formula & symmetry & system & method & remark & result & lab value \\
\hline
CS$_2$ & P4$_2$/mnm, #136 & pressurized to 0.5 GPa & rVV10 & without LO-TO splitting & highest zone-center phonon frequency 1482 cm-1 & CS2 (Cmce) at ambient pressure: highest zone-centre phonon = 1530 cm⁻¹ (ATR infrared) \\
Ta2W3N5 & Amm2 & -1% biaxial strain in the (001) plane & r²SCAN & - & longest distance from N to its first shell of neighbours 2.229 Å; strain normal to the (001) plane 0.653 % & - \\
BaCuSi$_2$ & Cmcm, #63 & - & DFT-LDA & doubtful: it includes the strain energy of another functional's geometry & formation energy -0.34 eV/atom & - \\
Nb$_4$Ru$_5$Ta & P2/m, #10 & - & r²SCAN & - & shortest distance from Ta to its first shell of neighbours 2.633 Å; longest distance from Ta to its first shell of neighbours 2.665 Å & - \\
Al$_4$GaN$_2$P$_4$Sb & Cm, #8 & - & GGA-PBEsol & - & mean electron effective mass 0.34 m_e & - \\
CO2 & Pnma & at 1 GPa & HSE06+D3 & - & volume 13.8 Å³/atom & CO2 (Pa-3) at ambient pressure: volume = 14.82 Å³/atom (150 K, diffraction) \\
RhCo3Al4 & P4/mmm & +2.25% uniaxial strain along [001], other dimensions held & MACE-MPA-0 (machine-learned potential) & - & energy relative to the unstrained cell 5.237 meV/atom; uniaxial stress, positive in tension 5.959 GPa & - \\
orthorhombic FeSi$_2$ & - & under biaxial strain of +3% in the (100) plane & HSE & - & longest distance from Si to its first shell of neighbours 2.656 Å; strain normal to the (100) plane -1.339 % & - \\
CMgZn & F$\bar{4}$3m, #216 & - & DFT-LDA & - & onset of strong absorption (10 per μm) 2.220 eV; reflectance at 589 nm 32.48 %; refractive index at 589 nm 3.601; extinction coefficient at 589 nm 0.402; refractive index at 193 nm 2.014; extinction coefficient at 193 nm 2.862 & - \\
Cl$_3$Ti & - & nanosheet, uniaxial ε = +2% along the shortest lattice translation & r²SCAN & - & largest spin moment on one atom 0.886 μB; energy relative to the unstrained cell 14.20 meV/atom; uniaxial stress, positive in tension 1.064 N/m & - \\
InAl5SbAs5 & P3m1 & at 4 GPa & HSE & - & change in volume -5.112 % & - \\
C7Si & P-4m2 & - & GGA-PBEsol & - & theoretical band gap 1.20 eV & - \\
BiGeSe$_2$Y$_4$ & Imma, #74 & - & r²SCAN & - & longest distance from Se to its first shell of neighbours 3.077 Å & - \\
Ba$_2$FeNbO$_6$ & P4/mmm, #123 & P4/mmm ordering, 33% unlike pairs & GGA-PBEsol & - & volume 13.0 Å³/atom & - \\
Hf2PdSb3 & P-4m2 & - & PET-OMat-S (machine-learned potential) & - & elastic constant C44 36.86 GPa; Poisson's ratio (Hill average) 0.342; longitudinal speed of sound in a polycrystal 3.686 km/s; transverse speed of sound in a polycrystal 1.806 km/s; elastic Debye temperature 214.5 K & - \\
Mg2WN3 & C2/c & - & SG4 & - & formation energy -0.76 eV/atom & - \\
AgCo$_3$In$_2$Ni$_2$ & R3m, #160 & keeping the Pd$_3$Ni$_2$AgIn$_2$ lattice & optB88-vdW & - & density of states within about 0.2 eV of the Fermi level 1.665 states/eV per atom; spin polarisation near the Fermi level -73.08 %; largest spin moment on one atom 1.483 μB & - \\
hexagonal CW & P$\bar{6}$m2, #187 & -1.5% uniaxial strain parallel to [11$\bar{2}$0] & r²SCAN & - & mean transverse strain 0.314 % & - \\
BeSe$_2$ & Pnnm, #58 & pressurized to 4 GPa & PBE0 & - & volume 16.7 Å³/atom & - \\
FNSiSnZn$_6$ & F$\bar{4}$3m, #216 & - & HSE & - & theoretical band gap 0.00 eV & - \\
CuS$_2$Y & R$\bar{3}$m, #166 & - & r²SCAN & - & formation energy -1.54 eV/atom & - \\
CH7N7O4 & Pc & at 4.5 GPa & DD-r2SCANH & - & theoretical smallest direct gap 5.125 eV & - \\
Al$_4$AsP$_2$Sb & P3m1, #156 & - & r2SCAN+D3(BJ) & - & theoretical smallest direct gap 0.917 eV & - \\
Ni$_4$Zn$_2$Zr$_3$ & C2/m, #12 & - & GGA-PBEsol & - & density of states within about 0.2 eV of the Fermi level 0.713 states/eV per atom & - \\